## Nb3Ir (Pm-3n), Pt substituting for Ir, 1 in 8
LDA (VWN) results
density of states N(E) averaged over approximately EF ± 0.4 eV: 0.820 states/eV per atom

## PtPdSi (Pnma, no. 62), Au_Pd defect, 1/8 substitution
r²SCAN+rVV10 results
density of states N(E) averaged over approximately EF ± 0.4 eV: 0.173 states/eV per atom

## La8Ir3Te4Se (R-3m), neutral Se-on-Ir antisite, 32-atom cell
DFT (r2SCAN) results
density of states N(E) averaged over approximately EF ± 0.4 eV: 0.651 states/eV per atom

## SnSi7 (P21/m), Al substituting for Sn, 1 in 8
mBEEF results
density of states N(E) averaged over approximately EF ± 0.4 eV: 0.109 states/eV per atom

## Fe3S4 (C2/m)
DFT (PBEsol) results
remark: doubtful: it relaxed to a cell whose proportions differ from the given one's by over 8%
density of states N(E) averaged over approximately EF ± 0.4 eV: 0.776 states/eV per atom
degree of spin polarisation around EF: 0.08 %
largest local spin magnetic moment μ_spin: 0.377 μ_B
experimental value: Fe3S4 (Fd-3m): ordered moment = 3 μB (for Fe, 10 K, neutron powder diffraction)

## ZrTe (P-6m2), Ca substituting for Zr, 1 in 18
rMS-RPBEl results
density of states N(E) averaged over approximately EF ± 0.4 eV: 0.411 states/eV per atom

## ordered Hf0.5Ti0.5Al (P4/mmm, no. 123), Na_Hf defect, 1/8 substitution
DFT (r2SCAN) results
density of states N(E) averaged over approximately EF ± 0.4 eV: 0.732 states/eV per atom

## Rh6BSn4 (P63/mmc, no. 194), P_B defect, 1/4 substitution
r²SCAN+SOC results
density of states N(E) averaged over approximately EF ± 0.4 eV: 0.278 states/eV per atom

## Ni6ZnGa8 (R-3, no. 148)
DFT-LDA results
density of states N(E) averaged over approximately EF ± 0.4 eV: 0.319 states/eV per atom

## PdSbF6 (Fm-3m, no. 225), V_Pd[0] defect, 32-site supercell
DFT (r2SCAN) results
density of states N(E) averaged over approximately EF ± 0.4 eV: 0.452 states/eV per atom

## 2H-niobium disulfide (P63/mmc, no. 194), Ce_Nb defect, x_Ce = 5.56%
rVV10 results
remark: doubtful: a reported test of magnetic order or of stability may not show what is said of it
density of states N(E) averaged over approximately EF ± 0.4 eV: 0.701 states/eV per atom

## Pt2Te3 (C2/m, no. 12), Ga_Pt defect (next to 3 Pt and 3 Te), 1/12 substitution
optB88-vdW results
density of states N(E) averaged over approximately EF ± 0.4 eV: 0.350 states/eV per atom